Calculated properties

* (001) tetragonal Pt8Ge surface (I4/mmm, No. 139), film thickness 7.9 Å: DFT (PBEsol) E_vac − EF 5.56 eV
* Mn3Co2 (C2/m), (110) surface, 8.8 Å film: DFT (PBEsol) (remark: doubtful) electronic density of states near the Fermi level (within about 0.2 eV) 1.678 states/eV per atom
* MgNi4P2 (R-3m), (11-20) surface, 5.6 Å film: HSE06 hybrid DFT (remark: doubtful: it includes the strain energy of another functional's geometry) γ_surf 1.44 J/m^2
* Mg9LaSc2 (C2/m), neutral Mg vacancy (10-fold site), 36-atom cell: r2SCAN meta-GGA electronic density of states near the Fermi level (within about 0.4 eV) 0.858 states/eV per atom
* monoclinic potassium germyl (Pm, No. 6), Sb_Ge, sublattice concentration 1/6: optB86b-vdW total spin magnetic moment of the cell 0.998 Bohr magnetons, largest on-site spin moment 0.136 Bohr magnetons
* (001) tetragonal aluminum phosphide surface (P42/mnm, No. 136), film thickness 7.8 Å: PBEsol+D3(BJ) (remark: doubtful: it includes the strain energy of another functional's geometry) γ_surf 1.17 J/m^2
* orthorhombic BaPd2Cd (Pmmn, No. 59): PET-OMat-S (machine-learned potential) volume 26.5 Å3/atom
* TaSi2 (P3212), Au substituting for Si, 1 in 18: r2SCAN meta-GGA electronic density of states near the Fermi level (within about 0.4 eV) 0.265 states/eV per atom
* Li2BaGeO4 (I-42m), Ga substituting for Ge, 25% Ga: r2SCAN meta-GGA cell length a 5.377 Å, lattice constant c 7.185 Å, avg. dopant–NN distance (4 neighbors) 1.850 Å, atomic volume change ΔΩ/Ω0 -0.072 %
* (100) tetragonal chromium phosphide surface (I41md, No. 109), film thickness 7.5 Å: r2SCAN meta-GGA (remark: doubtful: it includes the strain energy of another functional's geometry) γ_surf 1.97 J/m^2
* (010) monoclinic Ti4MoBi surface (C2/m, No. 12), film thickness 3.4 Å: DFT (PBEsol) electronic density of states near the Fermi level (within about 0.2 eV) 1.646 states/eV per atom
* (11-20) rhombohedral CaZnSbH surface (R-3m, No. 166), film thickness 8.6 Å: DFT (PBEsol) electron affinity 3.23 eV
* V4W3 (I4/mmm), (001) surface, 10.6 Å film: r2SCAN+SOC E_vac − EF 4.20 eV
* alpha-TeO2 (P41212), Hf substituting for Te, 1 in 8: r2SCAN meta-GGA (remark: doubtful) ΔE_sub -7.41 eV
* (11-20) hexagonal BaGa surface (P63/mmc, No. 194), film thickness 16.8 Å: HSEsol calculated energy band gap 0.00 eV
* hexagonal barium nickelate (P63mc, No. 186), Co_Ni, sublattice concentration 1/6: HSE06 hybrid DFT calculated energy gap between occupied and unoccupied states 2.503 eV, total spin magnetic moment of the cell 1 Bohr magnetons, largest on-site spin moment 0.967 Bohr magnetons
* triclinic Hg10SSeTe8 (P1, No. 1), Sb_Te (site 7 of 8), sublattice concentration 1/16: TM (remark: doubtful: it includes the strain energy of another functional's geometry) ΔE_sub 0.85 eV
* Y4In2O (P21/m): DFT (PBEsol) E_form -1.20 eV per atom
* triclinic bismuth niobate (P-1, No. 2), Hf_Nb (site 2 of 2), sublattice concentration 1/4: r2SCAN meta-GGA cell length a 5.507 Å, b-axis lattice constant 7.709 Å, lattice constant c 7.808 Å, avg. dopant–NN distance (6 neighbors) 2.092 Å, atomic volume change ΔΩ/Ω0 -1.434 %
* (100) tetragonal SrAgGe3 surface (I4mm, No. 107), film thickness 9.1 Å: r2SCAN meta-GGA (remark: doubtful) electronic density of states near the Fermi level (within about 0.2 eV) 0.257 states/eV per atom
* monoclinic Si8C2Sn3Ge3 (C2, No. 5): r2SCAN meta-GGA electronic density of states near the Fermi level (within about 0.4 eV) 0.092 states/eV per atom, ΔE_mix vs. Pmm2 Si4CGe3 and Pmm2 Si4CSn3 24.61 meV atom⁻¹
* La8SnSb3Te4 (R-3m), neutral Te vacancy (site 1 of 2), 32-atom cell: MS1 electronic density of states near the Fermi level (within about 0.4 eV) 0.478 states/eV per atom
* (100) perovskite YVO3 surface (Pnma, No. 62), film thickness 11.2 Å: HSE06 hybrid DFT net spin moment 0.40 μB/atom
* tetragonal NbW8 (I4/mmm, No. 139): PET-OMat-S (machine-learned potential) bulk elastic modulus 279 GPa
* (100) monoclinic MgSnFeF6 surface (C2, No. 5), film thickness 10.5 Å: r2SCAN meta-GGA largest on-site spin moment 3.509 Bohr magnetons
* triclinic ZnCdSnGeAs4 (P1, No. 1): MACE-MPA-0 (machine-learned potential) volume 26.4 Å3/atom
* tetragonal Nb4CoP (P4/mcc, No. 124): r2SCAN meta-GGA cell length a 6.115 Å, lattice constant c 5.001 Å; vs measured: a = 6.118, c = 4.996 Å (diffraction)
* rhombohedral Y2Rh3Cu (R-3m, No. 166): r2SCAN+SOC electronic density of states near the Fermi level (within about 0.4 eV) 0.694 states/eV per atom
* trigonal IrCo (P-3m1, No. 164): PBEsol+DMFT highest long-lived on-site d-electron moment in the paramagnetic (PM) phase 0.780 Bohr magnetons, largest instantaneous d-electron local moment 1.637 Bohr magnetons, ratio of the quasiparticle effective mass to the band mass 1.985
* tetragonal Mg5Se4Te (I-4m2, No. 119): rVV10 electron band mass 0.18 m_e
* NbVRu2 (P4/mmm): HISS electronic density of states near the Fermi level (within about 0.2 eV) 0.597 states/eV per atom, mean Fermi velocity ⟨vF⟩ 5.081 10⁵ m/s
* NiAs-type AuSn, Mo_Au, sublattice concentration 1/16: HISS electronic density of states near the Fermi level (within about 0.4 eV) 0.352 states/eV per atom